CaTcO3 in R-3c, #167 (transition: Néel) was studied in r²SCAN fit to orders, Monte Carlo, where its Néel point from a spin-model fit to magnetic orders equals 687 K. Measurements on CaTcO3 (Pnma) find a Néel temperature of 800 K (roughly, by neutron diffraction).
FeCoAl2(103) in P4/mmm, #123 was studied in r²SCAN, where its surface energy per unit area equals 2.34 J/m².
Within r²SCAN+rVV10, SnGe2Sb in P-3m1, #164 is found to have an atomic volume of 25.8 A^3/atom.
Within r²SCAN+rVV10, Ti2MnNiSi2 in P21/m is found to have a net magnetization of 0.00 μB per atom.
Ga(CO3)F in P2/c, #13 was studied in r²SCAN+rVV10, where its density equals 4.24 g/cc, its energy above the convex hull of competing phases equals -12 meV/atom and its cohesive energy E_c equals 5.32 eV/atom.
Within r²SCAN+rVV10, TiCu3P2 in Pmn2_1, #31 is found to have a ΔH_f of -0.43 eV/atom.
ScCr2W2O3F9 in R32, #155 was studied in r²SCAN+U, where its modulus of rigidity (G) equals 19 GPa and its Young's modulus E equals 52 GPa.
Within HSE06+D3, MgNiFeSnSe4 in Pmm2 is found to have a density of 5.46 g/cc.